Simulation summary

* VMnFe$_{2}$Co$_{2}$ [#156]: DFT-PBE net moment 1.39 μB per atom
* Na$_{2}$NiRuAs$_{2}$ [#72]: DFT-r2SCAN spin polarisation of the current, negative for the minority spin 0.0 %, lowest plasma frequency of any direction 1.14 eV, highest plasma frequency of any direction 3.60 eV, resistivity times mean free path 20.3 10⁻¹⁶ Ω m², resistivity times mean free path, along the best axis 12.6 10⁻¹⁶ Ω m², resistivity times mean free path, along the worst axis 100.4 10⁻¹⁶ Ω m²
* LiCuThI$_{6}$ [#146]: r²SCAN+rVV10 (remark: or more) hole mass in the heaviest direction 50 mₑ
* PbO [Pbcm]: DFT-HSE06 calculated least direct gap 3.62 eV, calculated band gap with spin-orbit coupling 3.09 eV, density 8.52 g/cm³, energy above competing phases 19 meV/atom [measured: band gap = 2.5 eV (orthorhombic beta), density = 9.45 g/cm³ (yellow form); PbO (P4/nmm): smallest direct gap = 2.84 eV (300 K, optical absorption)]
* kesterite Cu$_{2}$ZnSiS$_{4}$ [#82]: DFT-HSE06 calculated least direct gap 2.98 eV, density 3.95 g/cm³, energy above competing phases -26 meV/atom [measured: Cu2ZnSiS4 (wurtz-stannite, Pmn21): smallest direct gap = 3.32 eV (300 K); Cu2ZnSiS4 (α, orthorhombic): density = 3.94 g/cm³ (experimental density)]
* KCu$_{4}$P$_{2}$ [#166]: a learned potential, at 300 K with vibrations, on a structure that the potential relaxed and DFT didn't volume at 300 K with vibrations by a learned potential 16.81 Å³ per atom
* NaSbSe2 [Cc]: r²SCAN+rVV10 volume 27.2 Å³ per atom
* Cs$_{2}$AuP [#63]: DFT-HSE06 calculated band gap 1.28 eV
* Zr$_{2}$Be [#139]: DFT-PBE energy of formation 0.00 eV per atom
* Tl$_{3}$AsO$_{4}$ [#173]: G0W0@r²SCAN (with r²SCAN's spin-orbit coupling added) calculated least direct gap by G0W0 with spin-orbit coupling 4.36 eV, calculated excess of the least direct gap over the band gap by G0W0 with spin-orbit coupling 0.21 eV
* BiSI [#12]: r²SCAN+D3 energy of formation -0.48 eV per atom [measured: BiSI (Pnma): formation enthalpy = -116.3 kJ/mol (powder, 298 K, decomposition pressure measurements)]
* cubic RbSnI$_{3}$: HSE06 with spin-orbit coupling band gap by HSE06 with spin-orbit coupling 0.03 eV, inversion energy by HSE06 (negative if inverted) 0.03 eV, topological band gap by HSE06 0.00 eV
* Rb$_{2}$Ni$_{3}$Se$_{4}$ [#69]: DFT-r2SCAN calculated band gap 0.70 eV
* ReTc$_{5}$Sn$_{2}$As$_{12}$ [#36]: r²SCAN+rVV10 lowest optical vibration at Γ 79 cm⁻¹, highest vibration at Γ, with the longitudinal shift 328 cm⁻¹
* Na2PtC2 [P-3m1]: r²SCAN+rVV10 density 4.97 g/cm³, energy above competing phases 24 meV/atom, cohesive energy 4.85 eV/atom
* TaSb$_{2}$ [#12]: PBEsol, fully quasi-harmonic mean linear thermal expansion at 300 K in the full quasi-harmonic approximation by PBEsol 7.9 10⁻⁶/K